According to r2SCAN meta-GGA, B27 TiSi has a cell volume per atom of 15 Å3/atom.
At the rev-vdW-DF2 level, the Zr-Pd-Al compound ZrPdAl in P6_3/mmc, hexagonal shows a cell volume per atom of 18 Å3/atom.
According to HSE06 hybrid DFT, MgHgSe2 in P3m1 has a cell volume per atom of 28 Å3/atom.
At the GGA-PBEsol level, BaMg2Cu2 in I4/mmm shows a cell volume per atom of 23 Å3/atom.
At the DFT-LDA level, the Pt-Ir-Al compound PtIrAl2 in Fm-3m, cubic shows a cell volume per atom of 14 Å3/atom.
According to r2SCAN meta-GGA, InGa2AlP3Sb in Cm, monoclinic has a cell volume per atom of 24 Å3/atom.
According to GGA-PBEsol, Li3MoO3F3 in R3, rhombohedral (-1% biaxial strain in the (0001) plane) has a cell volume per atom of 10 Å3/atom.
According to HSE12s, the Nb-V-Al compound Nb2V3Al in R-3m, rhombohedral has a cell volume per atom of 15 Å3/atom.
According to GGA-PBEsol, AgCuAlTe3 in P1 has a cell volume per atom of 28 Å3/atom.
At the PET-OMat-S (machine-learned potential) level, the Mg-Cu-In compound Mg3Cu3In in R-3m, rhombohedral shows a cell volume per atom of 18 Å3/atom.
At the r2SCAN meta-GGA level, Pb2CdSSe2 in P-3m1 shows a cell volume per atom of 26 Å3/atom.
At the r2SCAN meta-GGA level, La2AlInO6 in R-3 shows a cell volume per atom of 12 Å3/atom.
According to r2SCAN meta-GGA, AgAlSiSe4 in I-4, tetragonal (-1% uniaxial strain along [001]) has a cell volume per atom of 25 Å3/atom.
According to r²SCAN+D3(BJ), Al2SSe2 in I4_1md, tetragonal has a cell volume per atom of 27 Å3/atom.
At the r2SCAN meta-GGA level, the beryllium lead antimonide BePbSb2 in I-42d, tetragonal (+1% biaxial strain in the (100) plane) shows a cell volume per atom of 30 Å3/atom.
At the HSE06+D3(BJ) level, the vanadium sulfide VS2 in R3m, rhombohedral shows a cell volume per atom of 16 Å3/atom.
At the optPBE-vdW level, CsRbBr2F2 in I4mm, tetragonal (at 2 GPa) shows a cell volume per atom of 27 Å3/atom.
According to r²SCAN+rVV10, MnGa in Pm-3m has a cell volume per atom of 14 Å3/atom.
According to SevenNet-0 (machine-learned potential), defect chalcopyrite MnGa2S4 has a cell volume per atom of 23 Å3/atom. As measured, MnGa2S4 (C2/c) has a volume of 20.77 Å³/atom (diffraction).
According to GGA-PBEsol, the Sc-Ti-Ru-Al compound Sc2TiRuAl2 in I4mm, tetragonal has a cell volume per atom of 17 Å3/atom.
At the GGA-PBEsol level, the Zr-Li compound Zr5Li in P4/mmm, tetragonal shows a cell volume per atom of 21 Å3/atom.
According to SCAN, L10 FePt in P4/mmm, tetragonal (at 6 GPa) has a cell volume per atom of 13 Å3/atom. Experimentally, FePt (P4/mmm) at ambient pressure has a volume of 13.80 Å³/atom (diffraction).
According to HSE06 hybrid DFT, the palladium silicide Pd3Si2 in R-3m, rhombohedral (+2.4% biaxial strain in the (0001) plane) has a cell volume per atom of 15 Å3/atom.
At the r2SCAN meta-GGA level, GeSi5 in P3m1, trigonal shows a cell volume per atom of 20 Å3/atom.
At the r2SCAN meta-GGA level, the tungsten vanadium carbide WVC2 in Amm2, orthorhombic shows a cell volume per atom of 10 Å3/atom.
According to r2SCAN meta-GGA, MgZn3Se4 in Pm has a cell volume per atom of 24 Å3/atom.
At the r2SCAN meta-GGA level, the barium calcium hafnium oxide Ba4Ca2HfO8 in I4/mmm, tetragonal shows a cell volume per atom of 19 Å3/atom.
According to HSE06 hybrid DFT, the magnesium cadmium telluride Mg3CdTe4 in P-43m, cubic has a cell volume per atom of 34 Å3/atom.
At the PET-OMat-S (machine-learned potential) level, CaSc2Ir3 in P4/mmm shows a cell volume per atom of 18 Å3/atom.
At the HSE06 hybrid DFT level, the potassium silver gold fluoride K3Ag2AuF6 in C2/m, monoclinic shows a cell volume per atom of 23 Å3/atom.
At the HSE06 hybrid DFT level, Hf2N2S in I4/mmm, tetragonal shows a cell volume per atom of 20 Å3/atom.
At the GGA-PBEsol level, K3Na6As2P in Immm (-3% biaxial strain in the (010) plane) shows a cell volume per atom of 23 Å3/atom.